Calculated properties

Within TPSS, the (010) surface of RbK2Cl3 [Immm] (9.5 Å film) is found to have a computed band gap of 5.22 eV.
Experimentally, Cd0.25Zn0.75S (alloy, P63mc) has a band gap of 3.2 eV (film, optical absorption). Within HSE06, CdZn3S4(010) surface [Cm] (thickness t = 5.8 Å) is found to have a computed band gap of 3.52 eV.
Within HSE06, IrCo2Cu2Al5(010) surface [C2/m] (thickness t = 6.0 Å) is found to have a computed band gap of 0.00 eV.
Within HSE06, the (110) surface of Nb6CP2 [C2/m] (9.5 Å film) is found to have a computed band gap of 0.00 eV.
Ta2WMo6 [C2/m] was studied in HSE06, where its computed band gap equals 0.00 eV.
KCd2Zn2As3(11-20) surface [R-3m] (thickness t = 6.3 Å) was studied in HSE06, where its computed band gap equals 1.14 eV.
Within r²SCANh, Cd2HgMgTe4 [P1] is found to have a computed band gap of 1.43 eV.
Within HSE06, BaTlAs(11-20) surface [P3m1] (thickness t = 4.6 Å) is found to have a computed band gap of 0.00 eV.
Experimentally, MgSe (zinc blende, F-43m) has a band gap of 4.05 eV (300 K). rock-salt magnesium selenide was studied in GW (G0W0@PBE), where its computed band gap equals 2.89 eV.
Ba2N2F(010) surface [C2/c] (thickness t = 8.2 Å) was studied in HSE06, where its computed band gap equals 0.56 eV.
NaNpCO5 [Pmn2_1] was studied in HSE06, where its computed band gap equals 3.95 eV.
A slab cut parallel to the (110) plane of NbPd2 (around 9 Å in thickness) was studied in HSE06, where its computed band gap equals 0.00 eV.
Within HSE06, CaNiSb2(100) surface [P4/nmm] (thickness t = 8.6 Å) is found to have a computed band gap of 0.00 eV.
Within HSE12s+SOC, a slab cut parallel to the (100) plane of Pd4Au5 (t_film ≈ 8 Å, surface ∥ parent {110}_cubic, outermost Au → Ag) is found to have a computed band gap of 0.00 eV.
As measured, LaO (NaCl type, Fm-3m) has a band gap of 0 eV (metallic, no gap). lanthanum monoxide (LaO) [I-43m] was studied in HSE06, where its computed band gap equals 0.00 eV.
Within HSE06+D3, Re2SeTe3 [P-1] is found to have a computed band gap of 0.91 eV.